First-principles data

InMoO4F (C2/m) was studied in PBEsol, where its computed E_gap equals 3.9 eV.
Si7C (I-42m) was studied in HSE06, where its computed E_gap equals 1.0 eV.
HfPdAuGa (F-43m, cubic) was studied in HISS, where its computed E_gap equals 0.0 eV.
ordered SrMg0.5Zn0.5 (P4/mmm, tetragonal) was studied in HISS, where its computed E_gap equals 0.0 eV.
Within HSE06, zircon-type LuVO4 is found to have a computed E_gap of 4.5 eV. Experimentally, it has a band gap of 3.8 eV (single crystal).
C3H12GaN (R3m) was studied in HSE06+D3, where its computed E_gap equals 6.8 eV.
Within DD-RSH-CAM, GaCl2I (C2/m, monoclinic) (at 4.5 GPa) is found to have a computed E_gap of 5.2 eV.
LaCo2Ge2 (I4/mmm, tetragonal) was studied in HSEsol, where its computed E_gap equals 0.0 eV.
Within HSE06, SrPdPt3Ag (R3m) is found to have a computed E_gap of 0.0 eV.
Within optB86b-vdW, MgCN2 (R-3m, rhombohedral) (+2% biaxial strain in the (11-20) plane, other dimensions held) is found to have a computed E_gap of 3.6 eV.
Cu2ZnSnO4 (C2/m, monoclinic) was studied in PBEsol, where its computed E_gap equals 0.4 eV.
GaIn6N2As5 (R3m) was studied in HISS, where its computed E_gap equals 0.0 eV.
CuSiAsO (R3m) was studied in TPSS, where its computed E_gap equals 0.3 eV.
Within PBEsol, AgBiOTe (P4/nmm, tetragonal) (+1.5% shear strain between [001] and [110]) (remark: doubtful: the gap is so narrow that the bands may be crossed or inverted) is found to have a computed E_gap of 0.1 eV.
Within rev-vdW-DF2, Bi2GeO5 (Cmc2_1, orthorhombic) (+3% biaxial strain in the (001) plane, other dimensions held) is found to have a computed E_gap of 2.6 eV. Experiment gives Bi2GeO5 (orthorhombic, Cmc21) an optical gap of 3.35 eV (powder, nanostructure, from absorption edge near 370 nm, nanosheet microflowers, UV-vis diffuse reflectance).
wurtzite ZnTe (+1.5% uniaxial strain along [0001]) was studied in r²SCAN, where its computed E_gap equals 1.7 eV. In experiments on ZnTe (P63mc), the band gap is 2.3 eV (nanostructure, micro-photoluminescence of single nanowires at room temperature).
LaFeGe (I4_1md, tetragonal) was studied in r²SCAN (remark: not the ground state), where its computed E_gap equals 0.0 eV.
Within PBEsol+SOC, corundum V2O3 (-1% biaxial strain in the (10-10) plane) is found to have a computed E_gap of 0.0 eV. In experiments on unstrained V2O3 (C2/c), the band gap is 0.6 eV (at an unstated temperature).
Co2AlGe2 (P-3m1, trigonal) was studied in HSE12s+SOC, where its computed E_gap equals 0.0 eV.
Within HSE06, ordered In0.25Al0.75N (P3m1, trigonal) (at 16 GPa) is found to have a computed E_gap of 2.8 eV.
Within r²SCAN, kesterite Cu2ZnGeS4 is found to have a computed E_gap of 1.0 eV. When it is measured, the band gap is 2.07 eV (300 K, optical transmission).
Within HSE06, Ta2W5 (I4/mmm, tetragonal) is found to have a computed E_gap of 0.0 eV.
Within PBEsol, PtSeO4 (I-4) (remark: doubtful: two programs disagree under PBEsol) is found to have a computed E_gap of 1.0 eV.
W2NbB2 (P4/mbm) was studied in r²SCAN, where its computed E_gap equals 0.0 eV.
Within HSE06, ordered RbAgSe0.5Te0.5 (P-6m2, hexagonal) (-1% biaxial strain in the (10-10) plane) is found to have a computed E_gap of 0.7 eV.
Within LDA, 3R-MoSSe (R3m) (+1.5% biaxial strain in the (0001) plane) is found to have a computed E_gap of 0.6 eV. Experiment gives MoSSe (P3m1) a band gap of 1.96 eV (film, 1 layer, 13 K, scanning tunnelling spectroscopy).
ordered In0.25Ga0.25Al0.5Sb (P-4m2, tetragonal) was studied in HSE06, where its computed E_gap equals 1.2 eV.
Within N12-SX, SrHOI (P6_3mc, hexagonal) is found to have a computed E_gap of 4.7 eV.
MoO2I2 (C2/c, monoclinic) (at 2 GPa) was studied in vdW-DF-cx, where its computed E_gap equals 0.0 eV.
Zn3Al2O6 (R3m, rhombohedral) was studied in r2SCAN+rVV10, where its computed E_gap equals 2.2 eV.
SrCu2Ge (R-3m, rhombohedral) (on the lattice of SrCu2Sn) was studied in HSE06, where its computed E_gap equals 0.0 eV.
Hg2ZnSe3 (Imm2, orthorhombic) was studied in CAM-B3LYP, where its computed E_gap equals 2.8 eV.